crystal	symmetry	system	observed	theory	remark	result
ZrSiCSn	Pmn21	-	-	MACE-MPA-0 (machine-learned potential)	-	bulk modulus B 88 GPa
ordered Ba0.5Sr0.5HfO3	P4/mmm	P4/mmm ordering, 67% unlike pairs	-	r2SCAN0	doubtful: it includes the strain energy of another functional's geometry	total energy with respect to the P4/mmm configuration with 33% unlike-atom pairs 2.448 meV per atom
anatase-type SnO2	I41/amd	-	-	LDA	-	ΔE relative to P6222 -519.9 meV per atom
ordered In0.25Ga0.5Al0.25P	Cm	-	-	LAK	-	calculated lowest direct band-gap energy E_dir 2.104 eV
Ga3PAs2	Imm2	applied [010]–[100] shear of +1.12%	-	SevenNet-l3i5 (machine-learned potential)	-	ΔE vs. the undeformed cell 0.199 meV per atom; shear stress σs 0.255 GPa
AlTlSSe	R3m	keeping the TlGaSSe lattice	-	GGA-PBEsol	-	lowest zone-centre optic mode frequency (negative when imaginary) 45.95 cm^-1
SbGa3AlP5	R3m	-	-	LAK	-	electronic DOS in a window of about ±0.2 eV centered on the Fermi energy 0.321 states/eV per atom
rhenium nitride Re3N	P-6m2	(11-20) biaxial strain, ε = +2%	unstrained Re3N (P-6m2): a = 2.811, c = 7.154 Å	GGA-PBEsol	-	a 2.840 angstrom; c 7.250 angstrom; density ρ 19.11 g/cc; ⟨dNN⟩ 2.302 angstrom; shortest N nearest-neighbour distance 2.163 angstrom; longest N bond length in the first coordination shell 2.185 angstrom
AlB3N4	Amm2	at 2 GPa	-	GFN1-xTB (tight binding)	doubtful	directionally averaged hole effective mass (harmonic mean) 1.399 m0
tin platinum sulfide SnPtS4	P2/m	-	-	GW (G0W0@PBE)	-	calculated energy band gap 1.5 eV
LuYAl2O6	P-3m1	-	-	GGA-PBEsol	doubtful	C44 135.1 GPa; Poisson's ratio (Voigt–Reuss–Hill average) 0.292; longitudinal wave velocity of the polycrystalline aggregate 7.217 km s⁻¹; vt (polycrystal) 3.914 km s⁻¹; ΘD (elastic) 578.3 K
Sc3Zn intermetallic	Pm-3m	-	-	PW91	-	electronic DOS in a window of about ±0.2 eV centered on the Fermi energy 1.380 states/eV per atom; average Fermi velocity 1.780 10⁵ m/s
Ru3Ir2Co intermetallic	C2/m	+1% (100) biaxial strain, out-of-plane dimension fixed	-	GGA-PBEsol	-	⟨dNN⟩ 2.617 angstrom; shortest Co nearest-neighbour distance 2.605 angstrom; longest Co bond length in the first coordination shell 2.686 angstrom
WMoRu3Co3 intermetallic	Pm	-	-	GGA-PBE	-	calculated energy band gap 0.0 eV
Mo2ReS5Se	-	sheet, -2% uniaxial strain along a shortest lattice vector	-	WC	-	calculated energy band gap 0.0 eV
magnesium zinc cadmium oxide Mg3Zn2CdO6	Pm	uniaxial [010] strain of -2.4%, laterally clamped	-	r²SCAN	-	ΔE vs. the undeformed cell 4.843 meV per atom; uniaxial normal stress (compression negative) -4.983 GPa
Fe2OF3	Cmcm	(001) biaxial strain, ε = -0.5%	-	GGA-PBE	not the ground state	a 7.038 angstrom; unit-cell parameter b 6.606 angstrom; c 6.205 angstrom; density ρ 4.252 g/cc; ⟨dNN⟩ 1.999 angstrom; shortest Fe nearest-neighbour distance 1.894 angstrom
Cu2ZnSnSTe3	P1	-	-	LDA	doubtful	electronic DOS in a window of about ±0.2 eV centered on the Fermi energy 0.053 states/eV per atom
barium cadmium tantalum oxide Ba3CdTa2O9	P-3m1	-	-	GGA-PBEsol	-	calculated lowest direct band-gap energy E_dir 3.562 eV
LaLuY2O6	P3m1	-	-	PW91	-	calculated energy band gap 3.9 eV
ordered InGa0.5Al0.5Se3	-	atomically thin sheet	-	revPBE+D3(BJ)	-	calculated lowest direct band-gap energy E_dir 1.200 eV
Fe3PtPd4Ni4 intermetallic	Pmm2	applied [100]–[010] shear of +0.75%	-	GGA-PBE	-	magnetic moment 1.1 μB per atom
rock salt SnSb	-	(001) biaxial strain, ε = +1.6%	-	GGA-PBEsol	without LO-TO splitting	highest-frequency Γ mode without LO–TO splitting 102 cm^-1
Ta3Nb3Si2	R32	-	-	GGA-PBEsol	-	electronic DOS in a window of about ±0.2 eV centered on the Fermi energy 1.136 states/eV per atom
zirconium molybdenum nitride ZrMoN2	P-3m1	(11-20) biaxial strain, ε = +2%	-	GGA-PBE	-	a 3.002 angstrom; c 5.947 angstrom; density ρ 7.833 g/cc; ⟨dNN⟩ 2.245 angstrom; shortest Mo nearest-neighbour distance 2.218 angstrom; longest Mo bond length in the first coordination shell 2.226 angstrom
strontium bismuth niobium oxide Sr2BiNbO6	P4/mmm	-	-	RPBE	-	electronic DOS in a window of about ±0.2 eV centered on the Fermi energy 0.131 states/eV per atom
MoHfGaAlO8	Cm	-	-	r²SCAN	-	calculated energy band gap 2.0 eV
Al2GaBAs4	Cm	-	-	PBE+D3	-	average volume per atom 21 Å3/atom
MgPbSeTe	P3m1	-	-	LDA	-	directionally averaged hole effective mass (harmonic mean) 0.431 m0
tungsten vanadium oxide WVO4	Cmmm	moments aligned ferromagnetically	-	TPSS	-	magnetic moment 0.4 μB per atom
double perovskite WFeBa2O6	Fm-3m	+2% (001) biaxial strain, out-of-plane dimension fixed	-	GGA-PBE	-	magnetic moment 0.4 μB per atom
scandium gallium oxide ScGaO3	C2/m	-	-	GGA-PBEsol	-	average distance from the Sc site to its 6 nearest neighbors 2.110 angstrom